NaSnS2 in R-3m | DFT (r2SCAN) | cell volume per atom 22.0 Å^3/atom
orthorhombic rubidium peroxide in Immm | DFT (r2SCAN) | cell volume per atom 22.1 Å^3/atom
Co9O10 in C2 | r2SCAN+U | cell volume per atom 12.3 Å^3/atom
rhombohedral intermetallic Ba2Ag11Al6 in R-3m, no spin | DFT (r2SCAN) | cell volume per atom 19.7 Å^3/atom
monoclinic silver nickel titanium oxide (Ag2Ni2TiO5) in Pm | r2SCAN+U | cell volume per atom 11.8 Å^3/atom
monoclinic erbium chloride in C2/m | DFT (r2SCAN) | cell volume per atom 31.1 Å^3/atom
orthorhombic B4 N2 O5 Si1 in Imm2 | DFT (r2SCAN) | cell volume per atom 7.3 Å^3/atom
cubic intermetallic MgRh2Pb in Fm-3m | DFT (r2SCAN) | cell volume per atom 16.4 Å^3/atom
rhombohedral Ag1 B2 O6 Ta1 in R-3 | hybrid DFT (HSE06) | cell volume per atom 11.6 Å^3/atom
orthorhombic Cl2 O1 Re1 in Immm | r2SCAN+rVV10 | cell volume per atom 18.5 Å^3/atom
FeNiGe in P63/mmc | DFT (r2SCAN) | cell volume per atom 12.1 Å^3/atom
monoclinic Li1 Mn1 O6 Si2 in C2/c | DFT (r2SCAN) | cell volume per atom 10.3 Å^3/atom
triclinic iron titanium oxide (Fe5Ti9O26) in P-1 | r2SCAN+U | cell volume per atom 10.4 Å^3/atom
Ba(BrO3)2 in C2/c | DFT (PBE) | cell volume per atom 19.4 Å^3/atom [lab value: volume 17.99 Å³/atom (diffraction)]
YCu6O8 in Fm-3m | DFT (r2SCAN) | cell volume per atom 13.1 Å^3/atom
MnNbF6 in Fm-3m | r2SCAN+U+rVV10 | cell volume per atom 17.0 Å^3/atom [lab value: MnNbF6 (R-3): volume 15.07 Å³/atom (4 K, diffraction)]
tetragonal lithium platinum hydride (Li5Pt2H10) in P4/m | DFT (r2SCAN) | cell volume per atom 9.6 Å^3/atom
KPt2In in I-42d | DFT (r2SCAN) | cell volume per atom 22.6 Å^3/atom
SrZrO3 in Imma | r2SCAN+U | cell volume per atom 13.9 Å^3/atom [lab value: SrZrO3 (Pnma): volume 13.79 Å³/atom (diffraction)]
GdCo4B4 in P42/n | DFT (r2SCAN) | cell volume per atom 10.1 Å^3/atom
TaNbS in P4/nmm | DFT (r2SCAN) | cell volume per atom 17.3 Å^3/atom
hexagonal yttrium chloride in P6_3/m | DFT (r2SCAN) | cell volume per atom 24.3 Å^3/atom [lab value: YCl3 (C2/m): volume 31.05 Å³/atom (diffraction)]
GaMo4S8 in F-43m | DFT (r2SCAN) | cell volume per atom 18.1 Å^3/atom [lab value: volume 17.77 Å³/atom (diffraction)]
WFeP2 in P21/m, no spin | DFT (r2SCAN) | cell volume per atom 13.1 Å^3/atom